Simulation summary

When AlAg (R-3m) is measured, the volume is 17.18 Å³/atom (diffraction). According to EAM (force field), hexagonal AlAg [P-6m2] (remark: doubtful: it relaxed to a cell whose proportions differ from the given one's by over 8%) has an atomic volume of 16.9 Å^3/atom.
According to PBE, a (110) film of Al (about 10 Å thick) has a density of states within about 0.2 eV of the Fermi energy of 0.513 states/eV per atom.
At the PBE level, a 2D form of tetragonal ZnPtO<sub>2</sub> [P4/nmm] (1-layer slab) shows an electron band mass of 0.16 mₑ.
Experiment gives bulk HfS2 (P-3m1) a band gap of 1.96 eV (indirect). According to LDA, a 2D form of 1T-hafnium disulphide (number of layers: 4) has a computed energy band gap of 0.81 eV.
According to PBEsol, a neutral Ga<sub>P</sub> center (site 2 of 6) in triclinic AlGa<sub>4</sub>InP<sub>6</sub> [P1] (supercell of 24 atoms) has a net μ<sub>spin</sub> per cell of 0.075 μB and a max. atomic spin moment m<sub>s</sub> of 0.012 μB.
According to PBEsol, the (100) surface plane of tetragonal BiSr<sub>2</sub> [I4/mmm] (10.1-Å-thick slab) has a γ<sub>surf</sub> of 0.50 J/m2.
At the MACE-MPA-0 (machine-learned potential) level, TaNb5N6 [P-62m] shows a Voigt–Reuss–Hill shear modulus of 176.3 GPa, an aggregate Young's modulus Y (VRH) of 462.0 GPa, an elastic stiffness constant C<sub>11</sub> of 659.4 GPa, an elastic stiffness constant C<sub>12</sub> of 278.1 GPa, an elastic stiffness constant C<sub>13</sub> of 248.2 GPa and an elastic stiffness constant C<sub>33</sub> of 798.4 GPa.
According to PET-OMat-S (machine-learned potential), monoclinic V<sub>2</sub>CdMnO<sub>7</sub> [C2] (remark: not the ground state) has a Voigt–Reuss–Hill shear modulus of 25.50 GPa, an aggregate Young's modulus Y (VRH) of 69.39 GPa, a highest Γ-point phonon frequency of the simulation cell of 875.8 1/cm, a ΔE<sub>mix</sub> vs. C2/m Mn<sub>2</sub>V<sub>2</sub>O<sub>7</sub> and C2/m Cd<sub>2</sub>V<sub>2</sub>O<sub>7</sub> of -0.358 meV/atom, a Hill-averaged Poisson ratio of 0.361 and a v<sub>L</sub> (polycrystal) of 5.366 km s⁻¹.
At the PBE0@PBE level, monoclinic AlCl3 [#12] shows a computed direct band gap of 7.447 eV.
According to bond-order (force field), the (010) surface of Cd2ZnTe3 [Imm2] (6.7 Å film) has a γ<sub>surf</sub> of 0.59 J/m2.
At the PET-OMat-S (machine-learned potential) level, rhombohedral GaAl<sub>3</sub>As<sub>3</sub>Bi [R3m] shows an atomic volume of 25.9 Å^3/atom.
At the PBEsol level, a Nb<sub>Ti</sub> center in rhombohedral TiHfSi<sub>2</sub> [R-3m] (1 out of 8) shows a density of states within about 0.4 eV of the Fermi energy of 0.316 states/eV per atom.
At the MACE-MPA-0+D3(BJ) (machine-learned potential) level, a neutral Hf<sub>Zr</sub> center in monoclinic HZO (HfZrO<sub>4</sub>) [P2<sub>1</sub>] (24-atom cell, chemical potentials of the pure elements) shows a ΔE<sub>f</sub> of -0.64 eV.
According to PBE+D4, a neutral H<sub>i</sub> center in tetragonal sodium hydride (NaH) [I4/mmm] (32-atom simulation cell, +0.5% equibiaxial strain parallel to (001)) has a net μ<sub>spin</sub> per cell of 1 μB and a max. atomic spin moment m<sub>s</sub> of 0.334 μB.
Experiment gives bulk SrSi2 (P4332) a band gap of 0.04 eV (polycrystal, electrical transport). At the r2SCAN level, the (001) surface plane of α-strontium disilicide (9.7-Å-thick slab) shows a computed energy band gap of 0.00 eV.
At the r2SCAN level, a neutral Y vacancy in Y2O3 [R-3c] (30-atom cell) shows a net μ<sub>spin</sub> per cell of 3 μB and a max. atomic spin moment m<sub>s</sub> of 0.362 μB.